Computed values

Formula  Symmetry  System  expt.  Theory  Remark  Highest phonon wavenumber at q = 0 (without LO–TO splitting) [cm^-1]
LaPdAl  P-6m2  -  -  PBEsol  without LO-TO splitting  280
ReWS3Se  P3m1  -  -  rVV10  without LO-TO splitting  409
IrB (iridium monoboride)  P63/mmc  -  -  MACE-MPA-0 (machine-learned potential)  without LO-TO splitting  450
V2MoFe  Fm-3m  on the lattice of V2CrFe  -  r²SCAN  without LO-TO splitting  310
TiTa2W  P4/mmm  at the lattice parameters of TiTa2Cr  -  SevenNet-l3i5 (machine-learned potential)  without LO-TO splitting  276
InB4NAs4  R3m  -  -  r²SCAN  without LO-TO splitting  945
Ca3Mg  Pm-3m  -  -  HSE06  without LO-TO splitting  187
Ta2InC  R3m  -  -  PBEsol  without LO-TO splitting  674
LaRhAs  I41md  -2.25% biaxial strain in the (001) plane, other dimensions held  -  PBEsol  without LO-TO splitting  274
BeZn3Te4  P-43m  +1.5% isotropic strain within the (111) plane  -  PBEsol+D3(BJ)  without LO-TO splitting  449
Ta2V3  Fmmm  -  -  HSE06  without LO-TO splitting  271
Sr2Mg2Au2Si3Ge  C2  -  -  r²SCAN  without LO-TO splitting  401
HgHfCl6  R-3  -  -  PBEsol  without LO-TO splitting  335
NiCuAl2  I-4m2  -  -  HSE06  without LO-TO splitting  393
Sr2Bi2Se7  Imma  -  -  PBEsol  without LO-TO splitting  188
Y3AlO  Pm-3m  -  -  PBEsol  without LO-TO splitting  432
Sr4GeS5  I4  at a pressure of 4 GPa  -  PET-OMat-S (machine-learned potential)  without LO-TO splitting  251
Ba4Tl3InSb4  Cm  -  -  PBEsol  without LO-TO splitting  128
CdInNO  Pmc21  at the lattice parameters of ZnInNO  -  PBEsol  without LO-TO splitting  679
K2AgOBr  P4/mmm  at the lattice parameters of K2NaOBr  -  MACE-MPA-0 (machine-learned potential)  without LO-TO splitting  252
KScO2  P63/mmc  -  -  LDA  without LO-TO splitting  614
ordered SnS1.5Te0.5  P-3m1  +0.5% isotropic strain within the (0001) plane  -  r²SCAN+D3(BJ)  without LO-TO splitting  310
CuAs3O8  C2/m  -  -  PBEsol  without LO-TO splitting  894
Cr4In  I4/m  -  -  LDA  without LO-TO splitting  318
NiO (nickel oxide)  P3m1  -  NiO (R-3m): highest zone-centre phonon = 398.6 cm⁻¹ (295 K, infrared reflectivity)  r²SCAN  without LO-TO splitting  556
Hf2W3VC6  P3m1  -  -  PET-OMAD-S (machine-learned potential)  without LO-TO splitting  723
Cu3Si2  R-3m  +3.38% shear strain between [0001] and [1-100]  -  r²SCAN  without LO-TO splitting  344
AuIn2  Fm-3m  (110) in-plane biaxial strain of +1%, no out-of-plane cell relaxation  -  r²SCAN  without LO-TO splitting  113
AuInGe  F-43m  -  -  optB88-vdW  without LO-TO splitting  122
L12 NbRu3  -  uniaxial ε_[001] = +2%, ε_⊥ = 0  -  LDA  without LO-TO splitting  202
RbCdSbBr3Cl3  P1  -  -  SOGGA  without LO-TO splitting  230
YZn2Al2  I4/mmm  -  -  WC  without LO-TO splitting  320